Measurements on unstrained NiNb5 (Fd-3m) find a volume of 16.44 Å³/atom (diffraction). At the DFT-HSE06 level, NiNb$_{5}$ in Cmmm, no. 65 ((001) plane strained biaxially by +2%) shows an average volume per atom of 17.0 Å³/atom.
According to DFT-PBEsol, Pb$_{2}$Mo in I4/mcm, no. 140 has an average volume per atom of 22.2 Å³/atom.
At the PET-OMat-S (machine-learned potential) level, Cu$_{4}$Ca$_{4}$SbAs$_{3}$ in I4mm, no. 107 (under an applied pressure of 5 GPa) shows an average volume per atom of 19.2 Å³/atom.
As measured, AgPt3 (Pm-3m) has a volume of 14.83 Å³/atom (diffraction). At the PET-OMat-S (machine-learned potential) level, L12 AgPt$_{3}$ in Pm$\bar{3}$m, no. 221 shows an average volume per atom of 16.0 Å³/atom.